Simulation summary

Q: What does GGA-PBEsol give for NaTlI2 (R3m)?
A: The heat of formation is -1.04 eV/atom.

Task: estimate the r²SCAN result for SiGe (P-6m2).
Answer: theoretical minimum direct band gap 0.820 eV

Q: What does r²SCAN give for wurtz-stannite MgCu2SiS4 (+1.5% biaxial strain parallel to (001), zero out-of-plane strain)?
A: The strain energy Es is 4.639 meV atom⁻¹ and the average in-plane stress (tensile positive) is 2.575 GPa.

Q: What does HSE give for SrPdCuGe2 (I-4m2)?
A: The V/N is 19.4 Å^3/atom.

Q: What does EAM (force field) give for D0a TiCu3 (ε = -3% along [010], all other strain components zero) (remark: without LO-TO splitting)?
A: The highest optical phonon frequency at Γ is 302 cm-1.

Task: estimate the GGA-PBEsol result for MgCd4S2Se3 (Imm2) (biaxially strained by -3% in the (001) plane).
Answer: strain energy Es 7.035 meV atom⁻¹ and average in-plane stress (tensile positive) -1.464 GPa

Q: What does r²SCAN give for SrMn2Sb2 (P-3m1) (remark: not the ground state; doubtful: it relaxed to a cell whose proportions differ from the given one's by over 8%; without LO-TO splitting)?
A: The highest optical phonon frequency at Γ is 178 cm-1.

Task: estimate the GGA-PBEsol result for YGaN2 (P-4m2).
Answer: polarization-averaged long-wavelength refractive index 2.684

Task: estimate the B1WC result for Sc2In3YN6 (C2/m).
Answer: theoretical minimum direct band gap 3.306 eV

Task: estimate the BLYP result for KNa3S4O10 (Pm) (remark: doubtful).
Answer: directionally averaged hole effective mass (harmonic mean) 5.672 mₑ

Task: estimate the HSE result for BaMgIn3 (I-4m2) (remark: without LO-TO splitting).
Answer: highest optical phonon frequency at Γ 191 cm-1

Q: What does HISS give for CsKH2S2 (Pm) (+2% biaxial strain parallel to (100), zero out-of-plane strain)?
A: The theoretical band gap is 4.50 eV.

Task: estimate the HSE result for Li6AsO5I (F-43m).
Answer: me* 0.50 mₑ

Task: estimate the PET-MAD-S 1.6 (machine-learned potential) result for Ca4AsSeSCl (I-4m2) (uniaxial strain ∥ [100]: +1%).
Answer: strain energy Es 0.842 meV atom⁻¹ and uniaxial stress (+ tensile, − compressive) 1.024 GPa

Task: estimate the optPBE-vdW result for In2CrN3 (C2/m).
Answer: max. atomic spin moment ms 2.866 μ_B

Q: What does GGA-PBEsol give for La3LuO6 (P3m1) (uniaxial strain ∥ [0001]: +1.2%)?
A: The strain energy Es is 0.676 meV atom⁻¹ and the uniaxial stress (+ tensile, − compressive) is 1.202 GPa.

Task: estimate the GGA-PBEsol result for BiSb5O8S (P1).
Answer: me* 0.66 mₑ

Q: What does HSE give for HfTiSSe3 (P3m1) (at 1.5 GPa) (remark: doubtful)?
A: The theoretical minimum direct band gap is 0.728 eV.

Q: What does GGA-PBEsol give for CdZnO2 (I-42d) (remark: without LO-TO splitting)?
A: The highest optical phonon frequency at Γ is 518 cm-1.

Q: What does GGA-PBEsol give for MgZnS2 (I-42d) (at 2 GPa)?
A: The low-frequency dielectric constant is 7.5.

Task: estimate the OFR2 result for BaCdAu2Ag (F222).
Answer: DOS within ~0.4 eV of EF 0.407 states/eV per atom

As measured, unstrained AlSb (F-43m) has a highest zone-centre phonon of 319 cm⁻¹ (infrared reststrahlen reflectivity).
Q: What does MACE-MPA-0+D3(BJ) (machine-learned potential) give for AlSb (P42/mnm) (at the lattice parameters of GaSb) (remark: without LO-TO splitting)?
A: The highest optical phonon frequency at Γ is 309 cm-1.

Q: What does MACE-MPA-0 (machine-learned potential) give for La2PdCuGe2 (P-6m2) (at 1.5 GPa) (remark: without LO-TO splitting)?
A: The highest optical phonon frequency at Γ is 195 cm-1.

Task: estimate the GGA-PBEsol result for InB3Sb2As2 (Amm2) (-4.5% biaxial strain in the (001) plane).
Answer: V/N 18.0 Å^3/atom

Q: What does r2SCAN0 give for CdHg5Te6 (P31m)?
A: The energy relative to the composition-weighted average of CdTe and HgTe in their P63mc forms is -1.384 meV atom⁻¹.

Task: estimate the GGA-PBEsol result for ZrAuGa (C2/m).
Answer: heat of formation -0.63 eV/atom

Q: What does LDA give for KLi2AsS4 (I-42m)?
A: The Debye temperature from elastic constants is 317.5 K.

Task: estimate the mBJ result for Na6OTe2 (P-3m1).
Answer: theoretical minimum direct band gap 3.468 eV

Q: What does rVV10 give for Ge3S5Se (R3)?
A: The theoretical minimum direct band gap is 0.452 eV.

Q: What does GGA-PBEsol give for HgPb3Se3Te (R3m)?
A: The directionally averaged hole effective mass (harmonic mean) is 0.413 mₑ, the arithmetic mean of the Voigt and Reuss shear moduli is 10.37 GPa, the modulus of elasticity (Hill average) is 27.34 GPa, the elastic stiffness constant C11 is 66.55 GPa and the elastic stiffness constant C12 is 47.03 GPa.

Task: estimate the GGA-PBEsol result for SrCd2F6 (P-31m).
Answer: mean electronic dielectric constant ε∞ 2.368, polarization-averaged long-wavelength refractive index 1.539 and birefringence Δn (ne − no) -0.057

Q: What does optB88-vdW give for Sc2S2Se (Immm)?
A: The me* is 0.47 mₑ.